Calculated properties

a (010)-oriented K2BeO2 surface (P2_1/c) (8.6 Å thick film) was studied in HSEsol, where its ionization potential equals 4.3 eV.

Ni_{Mn} (next to 8 Al and 4 Mn) in Mn5Al8 (R3m) (site fraction 1/10) was studied in PBEsol, where its a-axis length equals 12.47 Å, its c equals 7.601 Å, its average distance from the dopant site to its 12 nearest neighbors equals 2.642 Å and its relative change in mean atomic volume equals -0.112 %.

Within PBEsol, Zn substituting for Pd (site 2 of 3) in IrPd5 (P-6m2) (1 in 45) is found to have a substitutional energy of -1.5 eV.

A (100) surface slab of RbMgAgTe2 (thickness ≈ 9 Å, S substituted for the outermost Te) was studied in LDA+SOC, where its electron affinity equals 3.1 eV.

a (110)-oriented Sc3Zr surface (P4/mmm) (4.5 Å thick film) was studied in r2SCAN+SOC, where its electron work function equals 3.0 eV.

Al4Zr2C5 (R-3m) was studied in AM05, where its density of states N(E) averaged over approximately EF ± 0.4 eV equals 0.155 states/eV per atom.

In the lab, undoped LaGaO3 (Pnma) shows a band gap of 4.4 eV. W_{Ga} in rhombohedral perovskite lanthanum gallate (site fraction 1/8) was studied in r2SCAN+D3(BJ), where its theoretical largest eigenvalue gap in the neighborhood of the Fermi level equals 2.839 eV and its theoretical HOMO-LUMO energy gap ΔEHL equals 1.382 eV.

RhAu3Cu4 (C2/m) was studied in HSE06, where its theoretical band gap Eg equals 0.0 eV.